DFT results

With LDA, we obtain for Hg₃Bi₂S₂Cl₈ (space group C2/m) (-2% (001) biaxial strain) a theoretical band gap of 2.84 eV. Experiment gives unstrained Hg3Bi2S2Cl8 (C2/m) a band gap of 3.26 eV (optical measurement).

Calculations on NaNO₂ (sodium nitrite) (space group Imm2) ([010] axis strained uniaxially by -0.8%) with HSE06@PBE yield a theoretical band gap of 4.43 eV. Experimentally, unstrained NaNO2 (Imm2) has an optical gap of 3.14 eV (293 K).

With HSE06@PBE, we obtain for AlBN₂ (space group Amm2) (at 2 GPa) a theoretical band gap of 4.50 eV.

Calculations on a nanosheet of SbInSe₂Te with WC (remark: doubtful: the gap is so narrow that the bands may be crossed or inverted) yield a theoretical band gap of 0.11 eV.

Calculations on CeNi2Ga2 (space group I4/mmm) with PW91 yield a theoretical band gap of 0.00 eV.

Calculations on BaSiCO (space group P3m1) with LDA yield a theoretical band gap of 0.00 eV.

With LDA, we obtain for InAlSb2 (space group R3m) a theoretical band gap of 0.00 eV.

With MS2, we obtain for TaSbO₅ (space group I4mm) a theoretical band gap of 2.06 eV.

With PBEsol0, we obtain for CuBiBr₄ (space group R3̄m) a theoretical band gap of 2.24 eV.

With HSE06@PBE, we obtain for a nanosheet of InSe (indium(II) selenide) a theoretical band gap of 2.00 eV.

Calculations on NaY₂CuS₄ (space group Cmcm) ([001] axis strained uniaxially by +1.5%) with PBE0 yield a theoretical band gap of 2.55 eV.

Calculations on Ti₂MoCN₂ (space group Imm2) (in the unit cell of Ti₂HfCN₂) with optB86b-vdW yield a theoretical band gap of 0.00 eV.

With PBEsol, we obtain for Cd₂Mg₂S₃Te (space group Pmmm) (at 8 GPa) a theoretical band gap of 0.00 eV.

With HSEsol, we obtain for Cd₂Sc₂InGaO₈ (space group C2/m) (-1% (010) biaxial strain) a theoretical band gap of 3.21 eV.

With PBEsol, we obtain for CuInNF (space group P3m1) a theoretical band gap of 0.00 eV.

Calculations on GeSi₄C (space group Imm2) (under uniaxial strain of +2% in the [001] direction, other dimensions fixed) with GFN1-xTB (tight binding) yield a theoretical band gap of 0.00 eV.

Calculations on W4S5Se3 (space group Cm) (Cm order with 25% unlike pairs) with GLLB-SC yield a theoretical band gap of 1.38 eV.

Calculations on TiTaSi₄ (space group F222) with revPBE yield a theoretical band gap of 0.00 eV.

Calculations on SnGeO₄ (space group Cmmm) ((001) biaxial strain, ε∥ = +2%, ε⊥ = 0) with PBEsol+D3(BJ) (remark: doubtful: the gap is so narrow that the bands may be crossed or inverted) yield a theoretical band gap of 0.11 eV.

Calculations on CdZnTe₂ (space group P3m1) with PBE0 yield a theoretical band gap of 2.12 eV.

With LDA, we obtain for WSeTe (space group P6̄m2) a theoretical band gap of 0.71 eV.

Calculations on Sn₂S₃Se (space group Pmc2₁) (under uniaxial strain of +2% in the [010] direction, other dimensions fixed) with HSE06@PBE yield a theoretical band gap of 1.32 eV.

Calculations on Pb₂STe (space group P3m1) with GW (G0W0 from PBE) yield a theoretical band gap of 0.18 eV.

With PBEsol, we obtain for HfTaSi₄ (space group P2/c) a theoretical band gap of 0.00 eV.

Calculations on TiCrC₂ (space group R3̄m) ([0001] axis strained uniaxially by -2.4%) with PBEsol yield a theoretical band gap of 0.00 eV.

Calculations on pyrophanite (manganese metatitanate) (space group R3̄) ([0001] axis strained uniaxially by -1%) with PBEsol yield a theoretical band gap of 1.09 eV.

Calculations on monoclinic Nb₆C₅ (+3% (010) biaxial strain) with optB88-vdW yield a theoretical band gap of 0.00 eV. When unstrained Nb6C5 (phase not stated) is measured, the band gap is 0 eV (a metal, no gap).

With HSE06@PBE, we obtain for PbSiN₂ (space group P3m1) ((0001) biaxial strain, ε∥ = +1%, ε⊥ = 0) a theoretical band gap of 1.46 eV.

With HSE03, we obtain for Hf₃WO₈ (space group Pmmm) a theoretical band gap of 0.00 eV.

Calculations on HfO₂ (hafnium(IV) oxide) (space group P4₂/nmc) with PBEsol yield a theoretical band gap of 4.57 eV. When HfO2 (phase not stated) is measured, the band gap is 5.68 eV.

With PBE0, we obtain for GaAlAs₂ (space group P3m1) a theoretical band gap of 1.97 eV.

With HSE06@PBE, we obtain for rhombohedral tetraaluminium tricarbide (-1.6% (0001) biaxial strain) a theoretical band gap of 2.24 eV. When unstrained Al4C3 (R-3m) is measured, the band gap is 3.0 eV (approximate value).